Calculated properties

Formula & Symmetry & Case & Functional & Remark & Result & experiment \\
\hline
Ti2ZrHfO8 & P2 & Ta substituting for Ti (site 2 of 2), 1 in 4 & r²SCAN & - & net spin moment of the cell 1 μB; largest spin moment on one atom 0.376 μB & - \\
PdAuSn2 & P-3m1 & (11-20) surface, 6.2 Å film & PBEsol & doubtful & density of states within about 0.2 eV of the Fermi level 0.444 states/eV per atom & - \\
Hg3MgCd4S4Se4 & P3m1 & - & PBEsol & doubtful: the gap is so narrow that the bands may be inverted & hole mass (harmonic mean over directions) 0.118 m_e & - \\
Ca3Sr & Pm-3m & neutral Sr vacancy, 32-atom cell, Sr-rich & PBEsol & - & formation energy 1.3 eV & - \\
cubic GeTe & Fm-3m & (100) surface plane, 18.0 Å film & PBEsol & - & ionization potential 4.3 eV & - \\
Hg2AsI & R3m & (11-20) surface plane, 6.7 Å film & PET-OMat-S (machine-learned potential) & - & surface energy 0.0 J/m2 & - \\
ordered AlP0.5Sb0.5 & R3m & (11-20) surface plane, 10.3 Å film & PBEsol & - & ionization potential 5.0 eV & - \\
hcp Al & P63/mmc & (10-10) surface, 14.8 Å film & PBE & - & work function 4.2 eV & Al (phase not stated): work function 4.28 eV (electrode, literature value used for barrier calculation) \\
ordered Cd0.5Zn0.5O & R3m & (11-20) surface plane, 10.1 Å film & PBEsol & - & electron affinity 5.1 eV & - \\
B20 RuGe & - & (001) surface plane, 4.8 Å film & PBE & doubtful: it includes the strain energy of another functional's geometry & surface energy 1.2 J/m2 & - \\
zircon-type LuPO4 & - & Sr substituting for Lu, 1 in 6 & MACE-MPA-0 (machine-learned potential) & - & substitution energy 4.3 eV & - \\
Sn4Ag6Cd5Li & Fmm2 & - & PBE & - & volume 21 Å³/atom & - \\
ordered SnS1.25Se0.75 & P1 & Sb substituting for S (site 5 of 5), 1 in 10 & vdW-DF-C09 & doubtful: it includes the strain energy of another functional's geometry & substitution energy 1.8 eV & - \\
ZnCd2S2Se & I-4m2 & (100) surface plane, 4.1 Å film & vdW-DF-cx & - & ionization potential 5.8 eV & - \\
zinc blende ZnS & - & - & BLYP & - & Poisson's ratio (Hill average) 0.276; longitudinal speed of sound in a polycrystal 4.643 km/s; transverse speed of sound in a polycrystal 2.583 km/s; elastic Debye temperature 307.5 K & Poisson's ratio 0.29 (sphalerite, CVD material), longitudinal speed of sound 5.398 km/s (295 K, Voigt-Reuss-Hill average of measured elastic constants), transverse speed of sound 2.776 km/s (295 K, Voigt-Reuss-Hill average of measured elastic constants), Debye temperature 339 K (calorimetric, low-temperature heat capacity) \\
BiSbS2Br2 & Pmn2_1 & - & PBE+D3 & - & electron effective mass 0.40 m_e & - \\
Mo4W3 & R3m & Cr substituting for W (next to 4 Mo and 4 W), 1 in 12 & PBE & - & density of states within about 0.4 eV of the Fermi level 0.580 states/eV per atom & - \\
CrSBr & Pmmn & sheet, 1 layer & PBE+rVV10L+U & - & largest spin moment on one atom 3.092 μB & - \\
Ge4H & - & sheet, with Cl for the outermost H & HSE06 & - & theoretical band gap 0.7 eV & - \\
ZrSeTe & P-3m1 & 2D form, 1 layer & LDA & - & theoretical band gap 0.0 eV & - \\
Sb3AsTa4O16 & P2 & - & HSE06 & doubtful: it includes the strain energy of another functional's geometry & energy of mixing from AsTaO4 and SbTaO4 in the Pnna structure -0.826 meV/atom & - \\
ordered Sn0.5Ge0.5Se2 & P-3m1 & - & PBE+D3(BJ) & doubtful & density of states within about 0.4 eV of the Fermi level 0.235 states/eV per atom & - \\
TaWGe2Si2 & Amm2 & - & PBE & doubtful: it includes the strain energy of another functional's geometry & formation energy -0.2 eV/atom & - \\
CaSrSi & Pnma & As substituting for Si, 25% As & AM05 & doubtful & net spin moment of the cell 0.174 μB; largest spin moment on one atom 0.010 μB & - \\